Calculated properties

Q: What does r2SCAN+U give for RbAg2FeV2O8 (P-3)?
A: The Curie-Weiss temperature θCW is -8.1 K.
Measurements on RbAg2FeV2O8 (P-3) find a Curie-Weiss temperature of -20 K (roughly, from the magnetic susceptibility, on a powder).

Task: estimate the r2SCAN+U shifted to the HSE06 gap result for LaMoO4 (Cmcm).
Answer: long-wavelength refractive index 2.12, electronic part of the relative permittivity (εel) 4.51, real part of the complex refractive index at 589 nm 2.23, Δn(λ → ∞) 0.080, double refraction for 589 nm light 0.067 and direct-transition absorption onset at α = 1 × 10⁴ cm⁻¹ 2.21 eV

Q: What does DFT (r2SCAN) give for epsilon′-Ag17Mg54?
A: The density of states at the Fermi level is 0.32 per eV per atom.

Q: What does DFT (r2SCAN) give for Na7NbP4 (Pmn21, orthorhombic)?
A: The me* is 1.40 mₑ.

Task: estimate the DFT (r2SCAN) result for B4CaO12Sc3 (R32, rhombohedral).
Answer: product of resistivity and electron mean free path along the least favourable axis 130 ×10⁻¹⁶ Ω m² and spin polarization of the current -100 %

Q: What does DFT (r2SCAN) give for body-centered cubic Ag?
A: The average Bader charge of Ag is 0.00 e.

Q: What does DFT (r2SCAN) give for PdPt2Al2 (P4/mbm)?
A: The Pd 4d PDOS per atom integrated over occupied states is 9.4, the mean energy of the filled palladium 4d states measured from the Fermi level is -2.44 eV, the Pt 5d PDOS per atom integrated over occupied states is 9.1, the mean energy of the filled platinum 5d states measured from the Fermi level is -4.17 eV, the Al 3p PDOS per atom integrated over occupied states is 2.2 and the mean energy of the filled aluminum 3p states measured from the Fermi level is -4.60 eV.

Q: What does r2SCAN+U give for NpO6Pa2 (P-3m1, trigonal)?
A: The L* is 40, the CIELAB a* (+ red, − green) is 4, the colour coordinate b* is -4 and the chroma (C*ab) is 6.

Q: What does DFT (r2SCAN) give for GeN5TaY2 (Cmc21, orthorhombic)?
A: The principal EFG component Vzz at the Ge site is 8.51 ×10²¹ V/m², the electric field gradient asymmetry η at the germanium nucleus is 0.02, the absolute value of the nuclear quadrupole coupling constant of germanium is 40.3 MHz, the highest nuclear quadrupole resonance frequency of germanium is 6.72 MHz, the principal EFG component Vzz at the Ta site is -8.85 ×10²¹ V/m² and the electric field gradient asymmetry η at the tantalum nucleus is 0.92.

Q: What does DFT (r2SCAN) give for chalcopyrite CuGaSe2 (I-42d)?
A: The me* (∥ ab) is 0.094 mₑ and the c-axis electron effective mass is 0.086 mₑ.

Task: estimate the DFT (r2SCAN) result for CsTl2ZnF5 (I4/mcm).
Answer: Zn–F nearest-neighbor distance 1.90 angstrom, Tl–F nearest-neighbor distance 2.67 angstrom and Cs–F nearest-neighbor distance 3.11 angstrom

Q: What does DFT (r2SCAN) give for Co2Ni4Pt3 (C2/m)?
A: The absolute local spin moment on Co including SOC is 2.12 μB, the absolute local spin moment on Ni including SOC is 0.85 μB, the absolute local spin moment on Pt including SOC is 0.38 μB and the total spin magnetic moment with spin-orbit coupling is 8.18 μB per formula unit.